| Crystal | Symmetry | Functional | Remark | Result | measured |
|---|---|---|---|---|---|
| tetragonal EuSrH2Cl2 | P4mm, #99 | r2SCAN | - | calculated least direct gap 0.83 eV | - |
| monoclinic C4H6O4 | P21/c, #14 | r2SCAN + spin-orbit coupling | - | r2SCAN gap with the coupling 5.71 eV | - |
| hexagonal Sn6Co6Y | P6/mmm, #191 | r2SCAN | - | colour CIELAB (L*) 76; colour CIELAB (a*) -1; colour CIELAB (b*) 3; colour CIELAB (C*) 3 | - |
| monoclinic BiAu2Ca8 | C2/m, #12 | r2SCAN | - | states at Fermi level with spin-orbit coupling 0.58 per eV per atom | - |
| Hf2Au | I4/mmm | r2SCAN | - | volume 20.3 Å³ per atom | volume = 20.19 Å³/atom (diffraction) |
| Tb3CuAl3Ge2 | P-62m | r2SCAN | metallic, and in good metals electrons carry most of the heat | bulk over shear modulus 1.59; longitudinal sound speed 4.79 km/s; transverse sound speed 2.80 km/s; mean sound speed 3.11 km/s; Debye temperature 343 K; minimum lattice thermal conductivity 0.79 W/(m K) | - |
| monoclinic BiLa4PSe2 | P2/m, #10 | r2SCAN+rVV10 | - | volume 30.1 Å³ per atom | - |
| wolframite-type magnesium molybdate | - | r2SCAN | - | energy above hull 6 meV/atom; cohesive energy 5.60 eV/atom; density 4.69 g/cm³ | - |
| tetragonal Co2La3Si2N3 | I4/mmm, #139 | r2SCAN | - | mean Bader charge (La) 1.78 e; mean Bader charge (Co) -0.62 e; mean Bader charge (Si) 0.91 e; mean Bader charge (N) -1.97 e | - |
| orthorhombic ZnGa2O4 (zinc gallate) | Imma, #74 | HSE06 | - | calculated least direct gap 3.37 eV; calculated band gap with spin-orbit coupling 3.37 eV | - |
| tetragonal Sn4CuRh3Sr2 | P-4m2, #115 | r2SCAN | - | permittivity at 633 nm (ε1) -6.1; permittivity at 633 nm (ε2) 11 | - |
| tetragonal NiYCaO4 | I4mm, #107 | r2SCAN+U | - | field gradient Vzz (Ca) -2.65 ×10²¹ V/m²; field gradient's asymmetry (Ca) 0.00; quadrupole coupling size (Ca) 2.61 MHz; highest NQR line (Ca) 0.560 MHz; field gradient Vzz (Y) -9.96 ×10²¹ V/m²; field gradient's asymmetry (Y) 0.00 | - |
| rhombohedral PaRb2Te3O12 | R-3m, #166 | r2SCAN | - | interband ε2 (3 eV) 1.4; interband ε2 (5 eV) 2.1 | - |
| Ba3Po2Se | P-3m1 | HSE06 | - | calculated least direct gap 2.50 eV; calculated band gap with spin-orbit coupling 1.33 eV; calculated least direct gap with spin-orbit coupling 1.92 eV | - |
| orthorhombic Ni3Hf2P3 | Pnma, #62 | r2SCAN | - | shear modulus 97.1 GPa; Young's modulus 249 GPa; Poisson ratio 0.28; density 9.53 g/cm³; hydrostatic bulk modulus 190 GPa; universal anisotropy index 0.14 | - |
| orthorhombic RhNb2Ti5 | Fmm2, #42 | r2SCAN | - | magnetic moment 0.00 μB per atom | - |